First-principles data

r²SCAN gives B substituting for N in Co3N in P6322 (1 in 6) a density of states within about 0.4 eV of the Fermi energy of 0.914 states/eV per atom, an electron spin polarization in an energy window around E_F of -65.95 %, a net μ_spin per cell of 24.66 Bohr magnetons and a largest local spin magnetic moment μ_spin of 1.492 Bohr magnetons.
HSE03 gives Au substituting for Cu in Ta2CuAl5 in P4/mmm (1 in 4) a density of states within about 0.4 eV of the Fermi energy of 0.434 states/eV per atom.
vdW-DF2 gives a neutral Cu vacancy (14-fold site) in Mg5RhCu4 in P4/mmm (40-atom cell) a density of states within about 0.4 eV of the Fermi energy of 0.330 states/eV per atom.
WC predicts that a V_Se⁰ center in tetragonal Tl2SeCl2Br4 in I4/m, No. 87 (periodic cell with 36 atoms) (remark: doubtful: the cell's symmetry or starting geometry may have kept it from a lower structure) has a calculated widest DOS gap near the Fermi level E_F of 0.592 eV and a calculated electronic gap between occupied and empty levels of 0.562 eV.
HSEsol gives a V_Ge⁰ center (3-fold site) in monoclinic Ni2Zr3Ge4 in C2/m, No. 12 (periodic cell with 27 atoms) a density of states within about 0.4 eV of the Fermi energy of 0.366 states/eV per atom.
In experiments on bulk CoSn (P6/mmm), the band gap is 0 eV (metallic, no gap). HSE06 gives the (10-10) facet of hexagonal CoSn in P63/mmc, No. 194 (13.3 Å thick) a calculated band gap of 0.0 eV.
MACE-MPA-0 (machine-learned potential) gives the (010) facet of monoclinic Ca3Ni2Sn4 in C2/m, No. 12 (9.1 Å thick) a γ_surf of 0.7 J m⁻².
HSE06 gives a (100) slab of SrZn2As2 (roughly 8 angstroms thick, using the ordered phase's crystallographic axes, outermost arsenic atoms replaced by bismuth) (remark: doubtful: this k-mesh is coarse for a metal) an E_vac − E_F of 3.7 eV.
r²SCAN+SOC predicts that a N_i⁰ center in hexagonal PdAg in P-6m2, No. 187 (periodic cell with 36 atoms) has a density of states within about 0.4 eV of the Fermi energy of 0.426 states/eV per atom.
In experiments on undoped CuCNS (P63mc), the band gap is 3.6 eV. HSE06 gives Be substituting for Cu in CuCNS in P63mc (1 in 8) a calculated widest DOS gap near the Fermi level E_F of 2.540 eV, a calculated electronic gap between occupied and empty levels of 0.000 eV and a largest local spin magnetic moment μ_spin of 0.161 Bohr magnetons.
rev-vdW-DF2 predicts that the (10-10) surface of Mg3PdGa2Al3 in P-62m (11.9 Å film) has a density of states within about 0.2 eV of the Fermi energy of 0.357 states/eV per atom.
GGA-PBEsol gives hexagonal Ba2CuZn in P63/mmc, No. 194 a formation energy of -0.1 eV per atom.